Calculated properties

- Cu1 H2 Na1 S2 (Pccm): DFT-PBE computed minimum direct energy gap 1.576 eV
- zincblende CdS (F-43m): PBEsol+D3 computed minimum direct energy gap 0.874 eV [experimental value: band gap 2.42 eV (sphalerite, 298 K)]
- ordered Mg0.5Zn0.5O (Pmc21), under uniaxial strain of -0.8% in the [100] direction: DFT-PBEsol computed minimum direct energy gap 2.005 eV [experimental value: Mg0.5Zn0.5O (alloy, P63mc): band gap 4.5 eV (film)]
- ordered Mg0.2Zn0.8O (I-4m2), pressure: 7.5 GPa: DFT-PBEsol computed minimum direct energy gap 1.080 eV [experimental value: Mg0.2Zn0.8O (alloy, Fm-3m): smallest direct gap 4.73 eV (film, abstract says band gap)]
- Hf1 O6 Pb1 Sr1 Zr1 (Pm): PW91 computed minimum direct energy gap 3.349 eV
- MgGeN2 (P3m1), at 8 GPa: HSE06@PBE computed minimum direct energy gap 1.794 eV [experimental value: MgGeN2 (Pna21): band gap 4.28 eV (film, optical transmittance)]
- BaPbTi2O6 (Amm2), at 6 GPa: hybrid DFT (HSE06) computed minimum direct energy gap 3.405 eV
- Hf3N4 (Fd-3m): HSE06@PBE computed minimum direct energy gap 2.223 eV [experimental value: Hf3N4 (cubic Th3P4 type, I-43d): band gap 1.8 eV (nearly direct; spectroscopy combined with theory, soft X-ray spectroscopy)]
- La1 O6 Sn2 Ta1 (C2/m): HSE06@PBE computed minimum direct energy gap 3.017 eV
- SnZn4O5 (R3m): BLYP (remark: doubtful: the gap is so narrow that the bands may be crossed or inverted) computed minimum direct energy gap 0.538 eV
- Cd1 Mg2 O6 Zn3 (Cm): HSE06@PBE computed minimum direct energy gap 2.803 eV
- ZnSnO2 (Pmm2), at 4 GPa: PBE+D3(BJ) computed minimum direct energy gap 1.152 eV
- Mo1 O9 W2 (Cmmm), biaxial ε_∥ = +1.5%, (001) plane: DFT-PBEsol computed minimum direct energy gap 0.896 eV
- Ge1 Ti1 (F-43m): hybrid DFT (HSE06) computed minimum direct energy gap 0.719 eV
- hexagonal Li3P: GW (G₀W₀@PBE) computed minimum direct energy gap 2.973 eV
- YGaAl2N4 (P3m1), on the lattice of ScGaAl2N4: WC computed minimum direct energy gap 2.407 eV
- O6 Pb1 Sr2 Zr1 (Fm-3m): DFT (LDA) computed minimum direct energy gap 2.628 eV
- Li2SiO3 (Cmc21), -3.6% biaxial strain in the (001) plane, other dimensions held: PBE0@PBE computed minimum direct energy gap 8.665 eV
- InGa2AlO6 (Cm): PBE+D3 computed minimum direct energy gap 1.791 eV
- InGaAlN3 (I4mm): DFT (r2SCAN) computed minimum direct energy gap 1.996 eV
- Mo1 S1 Te3 W1 (P3m1): GW (G₀W₀@PBE) computed minimum direct energy gap 1.028 eV
- ScAlN2 (P3m1): DFT (r2SCAN) computed minimum direct energy gap 3.272 eV
- ordered SnS1.5Se0.5 (P3m1), biaxial ε_∥ = +1.5%, (11-20) plane: PBE+D3(BJ) computed minimum direct energy gap 1.087 eV
- H1 I1 Rb2 (P4/mmm), pressure: 1 GPa: DFT-PBEsol computed minimum direct energy gap 3.201 eV
- ordered AlAs0.75Sb0.25 (R3m), pressure: 4 GPa: r2SCANh computed minimum direct energy gap 1.801 eV
- CdZnSe2 (P3m1): AM05 computed minimum direct energy gap 0.710 eV [experimental value: CdZnSe2 (alloy, F-43m): band gap 2.1 eV (experimental value quoted from Adachi's 2009 compilation)]
- WZ AlAs: PBE0@PBE computed minimum direct energy gap 3.153 eV [experimental value: AlAs (zinc blende, F-43m): smallest direct gap 3.03 eV (300 K)]
- In4 S1 Se2 Te3, freestanding sheet, in the Sb4SSe2Te3 lattice: HSE06@PBE computed minimum direct energy gap 0.843 eV
- alpha-AlPO4, pressure: 10 GPa: hybrid DFT (HSE06) computed minimum direct energy gap 8.047 eV
- Ca1 H12 I2 O6 (P321): hybrid DFT (HSE06) computed minimum direct energy gap 4.539 eV
- ordered CaS0.5Se0.5 (P-6m2): hybrid DFT (HSE06) computed minimum direct energy gap 3.767 eV
- Al1 Ca1 F6 Li1 (P-31c), biaxial ε_∥ = +0.75%, (0001) plane: PBE+D3(BJ) computed minimum direct energy gap 7.914 eV [experimental value: unstrained Al1 Ca1 F6 Li1 (Li2ZrF6 type, P-31c): band gap 12.65 eV]